Simulation summary

r2SCAN gives Y2RuO6 [P2/c] a formation energy of -2.60 eV/atom.
r²SCAN+rVV10 predicts that IrO3F [P2_1/c] has a formation energy of -0.86 eV/atom.
r²SCAN+rVV10 gives Zn2TiTe4 [P3] (no spin) a formation energy of -0.55 eV/atom.
r²SCAN+U+rVV10 gives Mn2VI6 [Pnnm] an average volume per atom of 32.9 Å^3/atom.
HSE06 predicts that TlBaF5 [P212121] has a theoretical direct gap E_g^dir of 4.39 eV.
r2SCAN gives NiAlO2 [C2/m] a rigidity modulus of 98 GPa and a Young modulus of 250 GPa.
r²SCAN+rVV10 gives TiTeF8 [P21/c] an average volume per atom of 14.3 Å^3/atom.
r2SCAN gives weberite-type calcium pyroantimonate a compression modulus of 156 GPa. In experiments on it, the bulk modulus is 154.6 GPa (295 K, high-pressure X-ray diffraction to 9.23 GPa).
r2SCAN gives CrGa4Ge [P4/mmm] a formation energy of 0.21 eV/atom.
r²SCAN+rVV10 predicts that Bi2CrS4 [C2/m] has an average volume per atom of 22.8 Å^3/atom.
r2SCAN gives the (110) surface of TiFeCoSi [F-43m] a vacuum work function of 4.35 eV.
r2SCAN predicts that Fe3Pt [P4/mbm] has a rigidity modulus of 33 GPa and a Young modulus of 94 GPa.
r2SCAN gives YAl(BO3)2 [P63/m] an average volume per atom of 9.8 Å^3/atom.
HSE06 gives CsLaFe12O20 [F23] a net magnetization of 0.00 μB/atom.
r2SCAN predicts that Mn2TiTe4 [Cmmm] has a net magnetization of 0.00 μB/atom.
r²SCAN+rVV10 predicts that LaNbF7 [P-1] (remark: the magnetic order is undecided) has a net magnetization of 0.00 μB/atom.
HSE06 predicts that NiCO3·5H2O [P-1] has a theoretical VBM–CBM gap of 5.52 eV.
HSE06 gives molybdenum(V) oxide [C2/c] an average volume per atom of 15.0 Å^3/atom.
r²SCAN+rVV10 gives Mo3Co4ZnGe4 (111) [I-42m] (spin-unpolarized) (remark: may be polar) a surface energy γ of 2.68 J/m².
r²SCAN+rVV10 gives GaZrSbSe5 [C2/m] (spin-unpolarized) an average volume per atom of 26.0 Å^3/atom.
r2SCAN gives TiMn2 Laves phase a largest local moment of 2.85 Bohr magnetons, a spontaneous magnetization of 0.00 T and an absolute spin polarisation at the Fermi level of 0.00 %.
r²SCAN+rVV10 gives titanium niobium oxide [P2_1/c] (spin-unpolarized) a calculated density of 5.04 g/cm^3 and a cohesive energy of 6.90 eV/atom. In the lab, TiNb2O7 (monoclinic, C2/m) shows a density of 4.34 g/cm³.
HSE06 gives Sr3InRuO6 [R-3c] a theoretical VBM–CBM gap of 1.79 eV.
r²SCAN, at 300 K with vibrations predicts that scheelite-type calcium selenate has an equilibrium volume at 300 K (r2SCAN + phonons) of 12.60 Å^3/atom.
r2SCAN predicts that MnGe2 [Pmmm] has a largest local moment of 3.17 Bohr magnetons, a spontaneous magnetization of 0.00 T, an absolute spin polarisation at the Fermi level of 0.00 % and an energy change from FM to the most stable non-FM ordering of -114.9 meV per magnetic atom.
r2SCAN gives Ga2SiN3 [Pnnm] a theoretical direct gap E_g^dir of 3.24 eV.
r2SCAN gives SrMg4O5 [Cmc2_1] a calculated density of 3.83 g/cm^3, an energy above the convex hull of competing phases of 72 meV/atom and a cohesive energy of 5.19 eV/atom.
r2SCAN predicts that K4HgCdAsP (10-11) [R3m] has a surface energy γ of 0.20 J/m².
HSE06 gives B2SO6 [C2] a theoretical direct gap E_g^dir of 8.75 eV, a calculated density of 2.99 g/cm^3 and an energy above the convex hull of competing phases of 89 meV/atom.
HSE06+D3 predicts that AuF4 [Fdd2] has a theoretical direct gap E_g^dir of 2.12 eV, a calculated density of 6.54 g/cm^3 and an energy above the convex hull of competing phases of 63 meV/atom.
r²SCAN+U predicts that PtCrO2 [R-3m] has a calculated density of 10.38 g/cm^3 and a density of states at the Fermi level of 0.103 per eV per atom.
r²SCAN+U gives FeTi2O6 [P4_2/mnm] (remark: not an altermagnet) a maximum spin polarization of the current over all directions of 0.00 %, a max. AM spin splitting of 0.00 eV and a mean altermagnetic band splitting of 0.000 eV.